Simulation summary

| crystal | symmetry | case | theory | cell volume per atom [Å^3/atom] | experimental value |
|---|---|---|---|---|---|
| RuBe | Pm-3m | - | DFT (PBEsol) | 10.5 | - |
| SrNF | C2/m, no. 12 | - | r2SCAN meta-GGA | 15.7 | - |
| Ba5Tl2In3Pb | P-6m2 | - | r2SCAN meta-GGA | 36.7 | - |
| LiSr2Sn3 | Pmmn, no. 59 | - | DFT (PBE) | 30.4 | - |
| Rb3SbTe4 | I-43m, no. 217 | - | r2SCAN+rVV10 | 41.2 | - |
| Ir5PtBe4 | P4/mmm, no. 123 | - | r2SCAN meta-GGA | 11.6 | - |
| calcium metaphosphate (CaP2O6) | C2/c, no. 15 | - | r2SCAN meta-GGA | 14.4 | CaP2O6 (Cc): volume = 13.07 Å³/atom (296 K, diffraction) |
| ThMgSn | I4/mmm, no. 139 | - | r2SCAN meta-GGA | 27.2 | - |
| ordered AgBr0.5Cl0.5 | P4mm, no. 99 | - | vdW-DF-cx | 21.9 | - |
| Zn3Mo4S8Cl6 | P312, no. 149 | - | r2SCAN+rVV10 | 20.4 | - |
| NaPt3AlGe | Imm2, no. 44 | - | r2SCAN meta-GGA | 17.4 | - |
| ReAlSi | Pnma, no. 62 | - | r2SCAN meta-GGA | 13.4 | - |
| Ca3Pb | Pm-3m, no. 221 | - | r2SCAN meta-GGA | 32.0 | - |
| MgCuAl | Imma | - | DFT (PBEsol) | 15.5 | - |
| Tl3(BH4)Br2 | P3m1, no. 156 | - | r2SCAN+rVV10 | 21.9 | - |
| Ba2AgO2Cl | R-3m, no. 166 | - | r2SCAN+rVV10 | 25.6 | - |
| LiGaSeS | Cc, no. 9 | - | HSE06 hybrid DFT | 21.6 | - |
| CaCd2Br6 | P-31m, no. 162 | - | r2SCAN+rVV10 | 29.9 | - |
| thallium perrhenate (TlReO4) | Pnma, no. 62 | - | r2SCAN+rVV10 | 16.9 | TlReO4 (P21/c): volume = 18.22 Å³/atom (diffraction) |
| SrAl2As2 | R-3m, no. 166 | - | r2SCAN meta-GGA | 24.8 | - |
| TiRe2Al | Fm-3m | - | BEEF-vdW | 14.8 | - |
| Cd5Te4Cl2 | P-4m2, no. 115 | - | r2SCAN+rVV10 | 32.1 | - |
| ThFe2C2 | I4/mmm, no. 139 | - | r2SCAN meta-GGA | 11.9 | - |
| ThAg2As2 | P63/mmc, no. 194 | - | HSE06 hybrid DFT | 22.9 | - |
| gamma-calcium sulfate | P6222, no. 180 | - | r2SCAN meta-GGA | 14.8 | volume = 14.73 Å³/atom (diffraction) |
| ThRhH6 | R-3m, no. 166 | - | r2SCAN meta-GGA | 8.7 | - |
| NaSc(SeO3)2 | Pnma | - | r2SCAN meta-GGA | 14.3 | volume = 14.24 Å³/atom (298 K, diffraction) |
| CrSI | P42/mmc | - | r2SCAN meta-GGA | 24.6 | - |
| ZrTeS | P-3m1 | - | r2SCAN+rVV10 | 26.6 | - |
| CaGaN | P4/nmm, no. 129 | - | r2SCAN meta-GGA | 15.9 | volume = 16.05 Å³/atom (diffraction) |
| Li2CdAl | F-43m, no. 216 | without spin polarization | r2SCAN meta-GGA | 16.9 | - |
| Cs2SnBr2Cl2 | I4/mmm | - | r2SCAN+rVV10 | 38.7 | - |